Task: estimate the HSE12s result for a (112̄0) slab of Sc₂SiSe (#166) (3.8 Å thick).
Answer: theoretical lowest direct bandgap 0.959 eV

Task: estimate the r2SCAN+D3(BJ)-ATM result for a (112̄0) slab of CsRhSe₂ (#164) (7.7 Å thick).
Answer: theoretical lowest direct bandgap 0.691 eV

Q: What does HSE06@PBE give for the (100) surface of tetragonal YOCl (P4/nmm) (9.7 Å film)?
A: The theoretical lowest direct bandgap is 5.998 eV.

Task: estimate the HSEsol result for the (010) surface of Cd3O2S (Cc) (5.7 Å film).
Answer: theoretical lowest direct bandgap 2.450 eV

Q: What does AM05 give for a (110) slab of Sc₄TiO₄Se₄ (#12) (10.1 Å thick)?
A: The theoretical lowest direct bandgap is 0.502 eV.

Task: estimate the GW (G₀W₀@r2SCAN) result for WMoO6 (Pm).
Answer: theoretical lowest direct bandgap 3.878 eV

Q: What does HSE06 give for Cs2CdAsH (P21/m)?
A: The theoretical lowest direct bandgap is 2.157 eV.

Task: estimate the r²SCAN result for a (101̄0) slab of KRhSe₂ (#164) (9.9 Å thick).
Answer: theoretical lowest direct bandgap 0.463 eV

Task: estimate the HSEsol result for FrSnTe3 (P-1).
Answer: theoretical lowest direct bandgap 1.615 eV

Q: What does HSE06 give for a (110) slab of rutile-type silica (8.9 Å thick)?
A: The theoretical lowest direct bandgap is 5.634 eV.
In the lab, bulk SiO2 (P42/mnm) shows an optical gap of 8.75 eV (single crystal, 290 K, optical absorption threshold).

Task: estimate the HSEsol result for a (010) slab of scandium(III) telluride (Sc₂Te₃) (#12) (12.2 Å thick).
Answer: theoretical lowest direct bandgap 1.308 eV

Q: What does HSE06 give for ordered Mg₀.₅Cd₀.₅S (#26)?
A: The theoretical lowest direct bandgap is 3.247 eV.

Q: What does HSE06 give for La2OS2 (Cmc21)?
A: The theoretical lowest direct bandgap is 3.168 eV.

Q: What does HSE06 give for KAs₂ (#12)?
A: The theoretical lowest direct bandgap is 1.161 eV.

Task: estimate the sX-LDA result for NaBeP (P4/nmm).
Answer: theoretical lowest direct bandgap 1.926 eV and reciprocal of the direction-averaged inverse hole effective mass 0.351 mₑ

Task: estimate the HSE06 result for a (010) slab of IrSbP (#14) (12.3 Å thick).
Answer: theoretical lowest direct bandgap 0.804 eV